First-principles data

- KNaSnSi₃As₆ (C2/c), temperature: 300: DFT (r2SCAN) lattice thermal conductivity in its best direction at 300 K by the Boltzmann equation in r2SCAN 0.81 W/(m K), mean lattice thermal conductivity with one isotope of each element at 300 K by the Boltzmann equation in r2SCAN 0.67 W/(m K), share of the heat-carrying phonons' scattering that is by four-phonon collisions at 300 K by the Boltzmann equation in r2SCAN 25.3 %, free path beyond which half of the heat is carried at 300 K by the Boltzmann equation in r2SCAN 6.5 nm, lattice thermal conductivity along a at 300 K by the Boltzmann equation in r2SCAN 0.81 W/(m K), lattice thermal conductivity along b at 300 K by the Boltzmann equation in r2SCAN 0.81 W/(m K)
- Cs₃SbTe₄ (Pnma), temperature: 300: r2SCAN+rVV10 lattice thermal conductivity in its best direction at 300 K by the Boltzmann equation in r2SCAN 0.28 W/(m K), mean lattice thermal conductivity with one isotope of each element at 300 K by the Boltzmann equation in r2SCAN 0.24 W/(m K), share of the heat-carrying phonons' scattering that is by four-phonon collisions at 300 K by the Boltzmann equation in r2SCAN 21.1 %, free path beyond which half of the heat is carried at 300 K by the Boltzmann equation in r2SCAN 7.3 nm, lattice thermal conductivity along a at 300 K by the Boltzmann equation in r2SCAN 0.23 W/(m K), lattice thermal conductivity along b at 300 K by the Boltzmann equation in r2SCAN 0.28 W/(m K)
- gadolinium oxytelluride (I4/mmm), temperature: 300: DFT (r2SCAN) (remark: without scattering by spins) lattice thermal conductivity in its best direction at 300 K by the Boltzmann equation in r2SCAN 6.42 W/(m K), mean lattice thermal conductivity with one isotope of each element at 300 K by the Boltzmann equation in r2SCAN 4.98 W/(m K), lattice thermal conductivity along a at 300 K by the Boltzmann equation in r2SCAN 6.42 W/(m K), lattice thermal conductivity along b at 300 K by the Boltzmann equation in r2SCAN 6.42 W/(m K), lattice thermal conductivity along c at 300 K by the Boltzmann equation in r2SCAN 1.97 W/(m K)
- AlAsO4 (I41md), temperature: 300: DFT (r2SCAN) lattice thermal conductivity in its best direction at 300 K by the Boltzmann equation in r2SCAN 30.52 W/(m K), mean lattice thermal conductivity with one isotope of each element at 300 K by the Boltzmann equation in r2SCAN 26.88 W/(m K), share of the heat-carrying phonons' scattering that is by four-phonon collisions at 300 K by the Boltzmann equation in r2SCAN 2.5 %, free path beyond which half of the heat is carried at 300 K by the Boltzmann equation in r2SCAN 75.3 nm, lattice thermal conductivity along a at 300 K by the Boltzmann equation in r2SCAN 25.02 W/(m K), lattice thermal conductivity along b at 300 K by the Boltzmann equation in r2SCAN 25.02 W/(m K)
- Ge₂SiO₆ (P4₂/mnm), temperature: 300: DFT (r2SCAN) lattice thermal conductivity in its best direction at 300 K by the Boltzmann equation in r2SCAN 42.39 W/(m K), mean lattice thermal conductivity with one isotope of each element at 300 K by the Boltzmann equation in r2SCAN 38.09 W/(m K), share of the heat-carrying phonons' scattering that is by four-phonon collisions at 300 K by the Boltzmann equation in r2SCAN 2.0 %, free path beyond which half of the heat is carried at 300 K by the Boltzmann equation in r2SCAN 88.8 nm, lattice thermal conductivity along a at 300 K by the Boltzmann equation in r2SCAN 33.33 W/(m K), lattice thermal conductivity along b at 300 K by the Boltzmann equation in r2SCAN 33.33 W/(m K)
- Mg2Nb2O7 (C2/c), temperature: 300: DFT (r2SCAN) lattice thermal conductivity in its best direction at 300 K by the Boltzmann equation in r2SCAN 7.32 W/(m K), mean lattice thermal conductivity with one isotope of each element at 300 K by the Boltzmann equation in r2SCAN 6.63 W/(m K), share of the heat-carrying phonons' scattering that is by four-phonon collisions at 300 K by the Boltzmann equation in r2SCAN 4.4 %, free path beyond which half of the heat is carried at 300 K by the Boltzmann equation in r2SCAN 28.2 nm, lattice thermal conductivity along a at 300 K by the Boltzmann equation in r2SCAN 7.12 W/(m K), lattice thermal conductivity along b at 300 K by the Boltzmann equation in r2SCAN 6.13 W/(m K)
- ZnGa₂GeN₄ (Pmn2₁), temperature: 300: DFT (r2SCAN) lattice thermal conductivity in its best direction at 300 K by the Boltzmann equation in r2SCAN 94.64 W/(m K), mean lattice thermal conductivity with one isotope of each element at 300 K by the Boltzmann equation in r2SCAN 99.73 W/(m K), share of the heat-carrying phonons' scattering that is by four-phonon collisions at 300 K by the Boltzmann equation in r2SCAN 3.7 %, free path beyond which half of the heat is carried at 300 K by the Boltzmann equation in r2SCAN 596.0 nm, lattice thermal conductivity along a at 300 K by the Boltzmann equation in r2SCAN 89.10 W/(m K), lattice thermal conductivity along b at 300 K by the Boltzmann equation in r2SCAN 90.59 W/(m K)
- NaPb₄LaSe₆ (I4₁/amd), temperature: 300: DFT (r2SCAN) lattice thermal conductivity in its best direction at 300 K by the Boltzmann equation in r2SCAN 1.30 W/(m K), mean lattice thermal conductivity with one isotope of each element at 300 K by the Boltzmann equation in r2SCAN 1.16 W/(m K), share of the heat-carrying phonons' scattering that is by four-phonon collisions at 300 K by the Boltzmann equation in r2SCAN 15.9 %, free path beyond which half of the heat is carried at 300 K by the Boltzmann equation in r2SCAN 7.7 nm, lattice thermal conductivity along a at 300 K by the Boltzmann equation in r2SCAN 1.30 W/(m K), lattice thermal conductivity along b at 300 K by the Boltzmann equation in r2SCAN 1.30 W/(m K)
- PbSnS₂ (P2₁/m), temperature: 300: r2SCAN+rVV10 lattice thermal conductivity in its best direction at 300 K by the Boltzmann equation in r2SCAN 1.99 W/(m K), mean lattice thermal conductivity with one isotope of each element at 300 K by the Boltzmann equation in r2SCAN 1.28 W/(m K), share of the heat-carrying phonons' scattering that is by four-phonon collisions at 300 K by the Boltzmann equation in r2SCAN 8.1 %, free path beyond which half of the heat is carried at 300 K by the Boltzmann equation in r2SCAN 16.1 nm, lattice thermal conductivity along a at 300 K by the Boltzmann equation in r2SCAN 0.82 W/(m K), lattice thermal conductivity along b at 300 K by the Boltzmann equation in r2SCAN 1.99 W/(m K); vs experiment: PbSnS2 (alloy, Pnma): thermal conductivity 1.16 W/(m K) (in the basal plane, 295 K)
- BN (F-43m), temperature: 300: r2SCAN+rVV10 lattice thermal conductivity in its best direction at 300 K by the Boltzmann equation in r2SCAN 867.87 W/(m K), mean lattice thermal conductivity with one isotope of each element at 300 K by the Boltzmann equation in r2SCAN 1913.15 W/(m K), share of the heat-carrying phonons' scattering that is by four-phonon collisions at 300 K by the Boltzmann equation in r2SCAN 1.0 %, free path beyond which half of the heat is carried at 300 K by the Boltzmann equation in r2SCAN 324.8 nm, lattice thermal conductivity along a at 300 K by the Boltzmann equation in r2SCAN 867.87 W/(m K), lattice thermal conductivity along b at 300 K by the Boltzmann equation in r2SCAN 867.87 W/(m K); vs experiment: thermal conductivity 6 W/(cm K) (cubic, 300 K)
- Be₆SiO₈ (P4̄2m), temperature: 300: DFT (r2SCAN) lattice thermal conductivity in its best direction at 300 K by the Boltzmann equation in r2SCAN 107.69 W/(m K), mean lattice thermal conductivity with one isotope of each element at 300 K by the Boltzmann equation in r2SCAN 104.48 W/(m K), share of the heat-carrying phonons' scattering that is by four-phonon collisions at 300 K by the Boltzmann equation in r2SCAN 1.9 %, free path beyond which half of the heat is carried at 300 K by the Boltzmann equation in r2SCAN 101.9 nm, lattice thermal conductivity along a at 300 K by the Boltzmann equation in r2SCAN 100.74 W/(m K), lattice thermal conductivity along b at 300 K by the Boltzmann equation in r2SCAN 100.74 W/(m K)
- ZnGaAlO₄ (Imma), temperature: 300: DFT (r2SCAN) lattice thermal conductivity in its best direction at 300 K by the Boltzmann equation in r2SCAN 25.21 W/(m K), mean lattice thermal conductivity with one isotope of each element at 300 K by the Boltzmann equation in r2SCAN 24.69 W/(m K), share of the heat-carrying phonons' scattering that is by four-phonon collisions at 300 K by the Boltzmann equation in r2SCAN 2.7 %, free path beyond which half of the heat is carried at 300 K by the Boltzmann equation in r2SCAN 132.5 nm, lattice thermal conductivity along a at 300 K by the Boltzmann equation in r2SCAN 23.91 W/(m K), lattice thermal conductivity along b at 300 K by the Boltzmann equation in r2SCAN 25.21 W/(m K)